## MgCa5S6 (010) surface in C2/m, 5.9 Å film
HSE12s results
computed smallest valence-to-conduction band gap at the same k-point: 2.443 eV

## Ga2AsSb in P21, (100) surface, 3.8 Å film
HSE results
computed smallest valence-to-conduction band gap at the same k-point: 1.335 eV
experiment: bulk GaAs0.5Sb0.5 (alloy, F-43m): band gap = 0.81 eV

## Zn4CdMgO6 (100) surface in C2/m, 6.5 Å film
GGA-PBEsol results
computed smallest valence-to-conduction band gap at the same k-point: 0.647 eV

## CuInTe2 (copper indium ditelluride) in Pmn21, (100) facet, 6.6 Å film
GW (G0W0@PBE) results
computed smallest valence-to-conduction band gap at the same k-point: 1.272 eV
experiment: bulk CuInTe2 (I-42d): band gap = 0.96 eV

## CsRbLa2O4 in P-6m2, (11-20) surface, 3.7 Å film
HSE results
computed smallest valence-to-conduction band gap at the same k-point: 2.957 eV

## SnPbMgSe3 (11-20) surface in P3m1, 10.3 Å film
HSE results
computed smallest valence-to-conduction band gap at the same k-point: 1.151 eV

## Zn2HgS3 (010) surface in Fdd2, 17.6 Å film
r²SCAN results
computed smallest valence-to-conduction band gap at the same k-point: 1.732 eV

## KHBr2 (11-20) surface in P63/mmc, 12.8 Å film
HSE results
computed smallest valence-to-conduction band gap at the same k-point: 5.496 eV

## ScYCSe (11-20) surface in R3m, 5.4 Å film
GGA-PBEsol results
computed smallest valence-to-conduction band gap at the same k-point: 0.556 eV

## Ga3As2Sb in Cmc21, (110) surface, 8.1 Å film
HSE results
computed smallest valence-to-conduction band gap at the same k-point: 2.026 eV

## HfGeO4 in Cmmm, (010) surface, 13.3 Å film
HSE06@PBE results
computed smallest valence-to-conduction band gap at the same k-point: 3.223 eV

## cubic barium silicide
HSE results
computed smallest valence-to-conduction band gap at the same k-point: 0.367 eV
experiment: BaSi2 (Pnma): smallest direct gap = 1.39 eV (film, 500 nm, 295 K, direct absorption edge from photocurrent spectrum)

## anti-CdCl2-type Cs2O in R-3m
DFT-LDA results
computed smallest valence-to-conduction band gap at the same k-point: 1.331 eV
experiment: smallest direct gap = 2.2 eV (powder, 4.2 K, optical absorption)

## Tl2GeF6 in Fm-3m
HSE results
computed smallest valence-to-conduction band gap at the same k-point: 6.016 eV

## SnCd2Br6 in C2/m, sheet, 2 layers
SOGGA results
computed smallest valence-to-conduction band gap at the same k-point: 2.489 eV

## CuPt-ordered InP0.5As0.5 (11-20) surface, 6.3 Å film
GGA-PBEsol results
computed smallest valence-to-conduction band gap at the same k-point: 0.785 eV